Calculated properties

RbAlSiO4 (I-4); HSE06+BSE; E_b^exc of the direct-exciton ground state: 0.985 eV; n_BSE(589 nm): 1.605 [lab value: RbAlSiO4 (isometric): refractive index 1.531 (at 589 nm)]
tetragonal silicon disulfide; RPA@r2SCAN; formation enthalpy: -0.86 eV atom⁻¹ [lab value: SiS2 (Ibam): formation enthalpy -250 kJ/mol (298 K, thermochemical tables)]
Hg5SSeTe3 (R3m), -2% uniaxial strain along [0001]; Stillinger-Weber (force field); cell volume per atom: 30.4 Å3/atom
NbNi4 (I4/m); DFT-HSE06; theoretical electronic band gap: 0.00 eV
Pb₂AgLiBr₆ (R3, rhombohedral); SCAN; electron effective mass m*: 1.09 m₀
Lu2SiS (R-3m); DFT-HSE06; N(E) within ~0.2 eV of E_F: 0.170 states/eV per atom; ⟨v_F⟩: 6.082 10⁵ m/s; shear modulus (VRH average): 48.44 GPa; polycrystalline Young's modulus (Hill): 119.0 GPa; elastic stiffness c11: 122.7 GPa; elastic stiffness c12: 43.98 GPa
Ga₂In₂Sc₄SrBa (Amm2, orthorhombic); DFT-PBEsol; compression modulus: 48 GPa
Al5P2As2Sb (R3m), at 6 GPa; DFT-r2SCAN; cell volume per atom: 21.6 Å3/atom
Al₂In₂P₃Sb (Cm, monoclinic); DFT-r2SCAN; theoretical smallest direct gap: 1.104 eV
KRbAuBr3Cl (Pm); PET-MAD-S 1.6 (machine-learned potential); formation enthalpy: -1.39 eV atom⁻¹
GaB₃N₄ (Pm, monoclinic); PET-MAD-S 1.6 (machine-learned potential) (remark: without LO-TO splitting); highest Γ-point phonon frequency: 1286 cm^-1
SnSi₃ (P4̄m2, tetragonal), pressurized to 2 GPa; DFT-r2SCAN (remark: without LO-TO splitting); highest Γ-point phonon frequency: 474 cm^-1
alpha-B (R-3m), +2.25% uniaxial strain along [11-20], other dimensions held; r2SCAN0; theoretical electronic band gap: 2.92 eV [lab value: unstrained B (β-rhombohedral, R-3m): band gap 1.56 eV (intrinsic, approximate)]
InAlBa₂O₅ (Fmm2, orthorhombic); DFT-r2SCAN; theoretical electronic band gap: 2.26 eV
Ca2Zn3S4Se (I-4m2); DFT-PBEsol; cell volume per atom: 23.6 Å3/atom
InAl₅As₃Bi₃ (P3m1, trigonal); PET-OMAD-S (machine-learned potential); elastic stiffness c44: 22.60 GPa; Poisson's ratio (Hill): 0.289; polycrystalline longitudinal elastic wave velocity v_l: 3.891 km s⁻¹; polycrystalline shear wave velocity: 2.119 km s⁻¹; θ_D from the mean sound velocity: 231.5 K